Calculated properties

NaSr2LaSe4 (P2/m), -1% biaxial strain in the (001) plane by MS1 → E_strained − E_unstrained 1.697 meV/atom, average of the two in-plane principal stresses (tension taken as positive) -0.794 GPa
Ga2AlSb3 (P3m1) by MACE-MPA-0 (machine-learned potential) → volume per atom 29.8 Å³/atom
ordered In0.5Ga0.5Sb0.5As0.5 (P4/nmm) by DFT (r2SCAN) → highest Γ-point phonon frequency of the simulation cell 172.3 cm^-1
ordered NbSi0.75Ge0.25S (I-42m), on the lattice of Nb4Si3GeSe4 by r²SCAN+D3(BJ) → avg. NN distance rNN 2.556 Å, average S-site bond length (4 nearest neighbors) 2.648 Å
Zr2TiN (Immm) by mBEEF → enthalpy of formation -1.00 eV per atom
RbMgCl3 (Pm-3m), -1% biaxial strain in the (110) plane by DFT (r2SCAN) → lowest zone-centre optic mode frequency (negative when imaginary) 72.73 cm^-1, mean high-frequency relative permittivity 2.723, orientationally averaged refractive index in the long-wavelength limit 1.650
Ga3AlPAs3 (R3m), +2.4% biaxial strain in the (11-20) plane by hybrid DFT (HSE06) → ε⊥ (normal to the (11-20) plane) -1.134 %
Sb6S3Se2Te4 (Cm) by SG4 (remark: doubtful: the gap is so narrow that the bands may be crossed or inverted) → calculated lowest direct band-gap energy E_dir 0.133 eV
FeMnO3 (R-3) by hybrid DFT (HSE06) (remark: doubtful: the run may have ended in a false, metastable or unconverged electronic or spin state) → lowest zone-centre optic mode frequency (negative when imaginary) -2351 cm^-1
In3AlP3As (Amm2) by DFT (r2SCAN) → calculated lowest direct band-gap energy E_dir 1.364 eV
TaRu (Cmmm) by DFT (PBEsol) → DOS within ~0.4 eV of EF 0.828 states/eV per atom
SiC (carborundum) (Pnnm), at 9 GPa by DFT (PBEsol) → volume per atom 10.4 Å³/atom; vs experiment: SiC (27-layer polytype, R3m) at ambient pressure: volume 10.34 Å³/atom (diffraction)